Computed values

Within GGA-PBEsol, V$_{\mathrm{Al}}^{0}$ (site 4 of 6) in Al$_3$AsSb$_2$ (P3m1) (36-atom cell) is found to have a mean outward displacement of first-shell atoms from the defect site of -0.411 Å and a max. displacement of host atoms of 0.432 Å.
A neutral Mo vacancy in Mo (Im-3m) (32-atom cell) was studied in r²SCAN+SOC, where its mean density of states in a window of roughly ±0.4 eV centred on E$_F$ equals 0.584 states/eV per atom.
Within r²SCAN, Ta$_3$HfTi$_4$Si$_8$ (Pmm2) (remark: doubtful: it includes the strain energy of another functional's geometry) is found to have a ΔE$_{mix}$ vs. Pmm2 Ta$_3$Ti$_5$Si$_8$ and Pmm2 Ta$_3$Hf$_5$Si$_8$ of 8.188 meV per atom.
Within SevenNet-0 (machine-learned potential), Ga$_{\mathrm{Ge}}$ (site 4 of 4) in Ge$_4$SiC (P3m1) (1 in 16) is found to have a substitution energy E$_{sub}$ of 0.1 eV.
Within GGA-PBEsol, Be$_3$CdS$_3$Se (R3m) is found to have an a of 3.590 Å, a c of 36.73 Å, a density ρ of 3.824 g/cm3, a mean NN distance of 2.168 Å and a shortest nearest-neighbor distance of 2.084 Å.
A neutral N interstitial in SrAl2Si2 (P-3m1) (45-atom cell) was studied in PBE+D4, where its mean density of states in a window of roughly ±0.4 eV centred on E$_F$ equals 0.163 states/eV per atom.
When GeTe (Fm-3m) is measured, the volume is 26.81 Å³/atom (diffraction). Within GGA-PBE, rhombohedral germanium telluride is found to have a volume per atom of 28 Å^3/atom.
Within GGA-PBE, a freestanding sheet of PtS$_2$ (platinum disulfide) (P$\bar{3}$m1) (1 layer) is found to have an IP of 6.4 eV.
Within optB86b-vdW, N$_{\mathrm{i}}^{0}$ in TiNbC (P3m1) (27-atom cell) is found to have a mean density of states in a window of roughly ±0.4 eV centred on E$_F$ of 0.613 states/eV per atom.
4H-Ag (P63/mmc) was studied in GGA-PBE, where its mean density of states in a window of roughly ±0.2 eV centred on E$_F$ equals 0.279 states/eV per atom and its mean Fermi speed equals 13.58 10⁵ m/s.
Within GGA-PBEsol, the (001) face of Al$_2$Cu (P2/m) (6.6 Å film) is found to have a surface energy of 1.1 J m⁻².
Within r²SCAN, the (100) face of PtNi$_3$Al$_4$ (Cmmm) (8.7 Å film) (remark: doubtful: it includes the strain energy of another functional's geometry) is found to have a surface energy of 2.3 J m⁻².
The (010) face of PtPdGe$_2$ (P2$_1$/m) (7.3 Å film) was studied in GGA-PBE, where its WF equals 4.6 eV.
Sn$_{\mathrm{In}}$ in corundum-type indium(III) oxide (1 in 12) was studied in GGA-PBEsol, where its substitution energy E$_{sub}$ equals 0.2 eV.
In the lab, CrTe2 (P-3m1) shows a = 3.788, c = 6.103 Å (powder X-ray diffraction). 1T-chromium ditelluride was studied in rev-vdW-DF2, where its a equals 3.789 Å, its c equals 6.079 Å, its density ρ equals 6.751 g/cm3, its mean NN distance equals 2.684 Å and its average spacing between adjacent layers equals 6.079 Å.
Within r²SCAN, ordered Ta$_{0.25}$Nb$_{0.75}$N (Cm) is found to have an a of 7.699 Å, a b of 2.949 Å and a c of 7.699 Å.